{"formula": "monoclinic ordered Cd0.5Zn0.5Ga2O4", "sg": "C2/m, No. 12", "case": "-0.5% isotropic strain within the (001) plane", "xc": "PBE+D3(BJ)", "remark": "doubtful", "directionally averaged hole effective mass (harmonic mean) [mₑ]": 1.632}
{"formula": "trigonal TiSn3S2Se6", "sg": "P3m1, No. 156", "case": "4.5 GPa", "xc": "PBE0", "calculated VBM–CBM gap [eV]": 1.2}
{"formula": "SnSi4C5", "sg": "R3m", "xc": "GFN1-xTB (tight binding)", "electron band mass [mₑ]": 0.67}
{"formula": "FeCoPd", "sg": "Imm2", "xc": "PET-OMat-S (machine-learned potential)", "remark": "without LO-TO splitting", "highest phonon wavenumber at q = 0 (without LO–TO splitting) [cm-1]": 261}
{"formula": "monoclinic ordered Cd0.5Hg0.5S0.75Se0.25", "sg": "Cm, No. 8", "xc": "Stillinger-Weber (force field)", "K_0 [GPa]": 61}
{"formula": "orthorhombic RbVReO6 (rubidium vanadium rhenium oxide)", "sg": "Ima2, No. 46", "xc": "PBE+U", "magnetic moment per atom [μB/atom]": 0.1}
{"formula": "4H-Ag", "sg": "P63/mmc", "case": "started as P63/mmc", "xc": "SCC-DFTB (tight binding)", "isotropic aggregate V_P [km/s]": 3.644, "transverse wave speed c_T in a polycrystalline solid [km/s]": 1.183, "elastic Debye temperature θ_D [K]": 149.6, "expt.": "Ag (Fm-3m): longitudinal speed of sound 3.6 km/s (isotropic), transverse speed of sound 1.61 km/s (polycrystal, 295 K); Ag (fcc, Fm-3m): Debye temperature 215 K (298 K)"}
{"formula": "tetragonal ordered W0.5Mo0.5O3", "sg": "P4mm, No. 99", "xc": "DFT-PBEsol", "ΔE_f [eV atom⁻¹]": -2.1}
{"formula": "rhombohedral CaSnS3 (calcium tin sulfide)", "sg": "R3m, No. 160", "xc": "DFT-PBE", "crystallographic density D_x [g/cc]": 3.647, "nearest-neighbor distance averaged over all atoms [Å]": 2.677, "lattice parameter a [Å]": 3.957, "c-axis lattice parameter [Å]": 25.69, "mean distance between the calcium site and the 6 closest atoms [Å]": 2.868}
{"formula": "MoS3 (molybdenum sulfide)", "case": "sheet", "xc": "DFT-PBE", "remark": "doubtful", "cell parameter along the b axis [Å]": 6.864}
{"formula": "monoclinic Zr2TiGeO8", "sg": "Cm, No. 8", "case": "10 GPa", "xc": "B3LYP", "calculated VBM–CBM gap [eV]": 5.2}
{"formula": "monoclinic ordered Rb0.5Li0.5F", "sg": "C2/c, No. 15", "case": "+1.6% strain applied along the [100] axis", "xc": "HSE06@PBE", "calculated lowest direct bandgap [eV]": 8.607}
{"formula": "trigonal ordered SnS1.5Te0.5", "sg": "P3m1, No. 156", "case": "-1.2% isotropic strain within the (0001) plane", "xc": "rev-vdW-DF2", "N(E) within ~0.4 eV of E_F [states/eV per atom]": 0.284}
{"formula": "hexagonal Ti2Co12P7 (titanium cobalt phosphide)", "sg": "P-6, No. 174", "xc": "DFT-PBE", "lattice parameter a [Å]": 8.851, "c-axis lattice parameter [Å]": 3.489}
{"formula": "orthorhombic KNaGeAs2", "sg": "Ima2, No. 46", "case": "-0.5% isotropic strain within the (001) plane", "xc": "DFT-PBE", "lattice parameter a [Å]": 6.617, "cell parameter along the b axis [Å]": 6.766, "c-axis lattice parameter [Å]": 12.99, "crystallographic density D_x [g/cc]": 3.250, "nearest-neighbor distance averaged over all atoms [Å]": 2.790, "shortest bond length from As to its first coordination sphere [Å]": 2.482}
{"formula": "HfMoCN", "sg": "P3m1", "xc": "rev-vdW-DF2", "atomic volume [Å3/atom]": 12}